Computed values

[r2SCAN] Ba2Mg14Al3 [R-3m, No. 166]: formation enthalpy = -0.1 eV/atom
[r²SCAN+rVV10] NaInS2 [Cm, No. 8]: formation enthalpy = -1.1 eV/atom
[r2SCAN] Al2CO [Pmc21]: formation enthalpy = -1.4 eV/atom
[PBE] CoPt2Be [P4/mmm, No. 123]: formation enthalpy = -0.4 eV/atom
[HSEsol] BaCu2As2 [I4/mmm, No. 139]: formation enthalpy = -0.6 eV/atom
[r2SCAN] ZrTl3 [Pm-3m, No. 221]: formation enthalpy = 0.1 eV/atom
[r2SCAN] Eu2InN [Cmcm, No. 63]: formation enthalpy = -0.9 eV/atom
[r2SCAN] LiCu2Ga [P63/mmc]: formation enthalpy = -0.2 eV/atom
[r²SCAN+rVV10] iron oxychloride (FeOCl) [Imma, No. 74]: formation enthalpy = -1.4 eV/atom [experiment: FeOCl (Pmmn): formation enthalpy -414.2 kJ/mol (powder, 298 K, calorimetry)]
[r²SCAN+rVV10] europium hydroxide (Eu(OH)3) [Pmn21, No. 31]: formation enthalpy = -1.9 eV/atom [experiment: Eu(OH)3 (P63/m): formation enthalpy -1332 kJ/mol (298 K)]
[r2SCAN] Rb3LaV2O8 [P-3m1]: formation enthalpy = -2.8 eV/atom
[r²SCAN+rVV10] Mg2ZnP2 [P3m1]: formation enthalpy = -0.6 eV/atom